At the PBEsol level, BaBiO2I [Cmcm, no. 63] shows a length of lattice vector a of 6.037 Å, a b-axis lattice constant of 13.89 Å, a lattice parameter c of 5.838 Å, a calculated density of 6.855 g/cm³ and a mean nearest-neighbour distance of 2.568 Å. In the lab, it shows a = 6.049, b = 14.022, c = 5.821 Å (diffraction, on the paper's own axes).
At the PBE level, the hafnium titanium vanadium silicide HfTi2VSi4 [Pmmm, no. 47] shows a length of lattice vector a of 3.615 Å, a b-axis lattice constant of 4.367 Å, a lattice parameter c of 7.583 Å, a calculated density of 6.070 g/cm³ and a mean nearest-neighbour distance of 2.587 Å.
According to PBE, Bi2ScAlO6 [P4/mmm] (at 8 GPa) has a length of lattice vector a of 3.904 Å, a lattice parameter c of 7.669 Å, a calculated density of 8.322 g/cm³, a mean nearest-neighbour distance of 2.053 Å and an average nearest-neighbor distance at the 6-coordinate Sc site of 1.981 Å.
At the PBE level, intermetallic Fe2Co3Pt3 [P-4m2, no. 115] (-2.4% axial strain in the [001] direction) shows a length of lattice vector a of 3.777 Å, a lattice parameter c of 7.308 Å, a calculated density of 13.91 g/cm³, a mean nearest-neighbour distance of 2.596 Å, a d_min(Co–first shell) of 2.570 Å and a maximum first-shell bond length around cobalt of 2.683 Å.
According to PBEsol, RuCo3GeSi3 [R3, no. 146] (-1.5% biaxial strain parallel to (0001)) has a length of lattice vector a of 6.256 Å, a lattice parameter c of 8.029 Å, a calculated density of 7.960 g/cm³, a mean nearest-neighbour distance of 2.317 Å, a d_min(Si–first shell) of 2.304 Å and a maximum first-shell bond length around silicon of 2.881 Å.
According to PBE+D3(BJ), ordered Sb2S1.5Te1.5 [C2/m, no. 12] has a length of lattice vector a of 20.13 Å, a b-axis lattice constant of 4.073 Å, a lattice parameter c of 6.906 Å, a calculated density of 5.683 g/cm³, a mean nearest-neighbour distance of 2.770 Å and a conventional unit cell angle β of 94.47 deg.
At the r2SCAN level, the lead zirconium titanium oxide Pb3ZrTi2O9 [Pmm2, no. 25] shows a length of lattice vector a of 3.978 Å, a b-axis lattice constant of 11.83 Å, a lattice parameter c of 4.324 Å, a calculated density of 7.774 g/cm³, a mean nearest-neighbour distance of 2.024 Å and a d_min(Ti–first shell) of 1.761 Å.
At the PBEsol level, the iridium lead oxide Ir2Pb2O7 [Fd-3m, no. 227] (+2% biaxial strain parallel to (111)) shows a length of lattice vector a of 10.37 Å, a calculated density of 10.87 g/cm³, a mean nearest-neighbour distance of 2.061 Å, a d_min(Pb–first shell) of 2.230 Å, a maximum first-shell bond length around lead of 2.249 Å and an out-of-plane strain ε_⊥ for the (111) orientation of -1.147 %.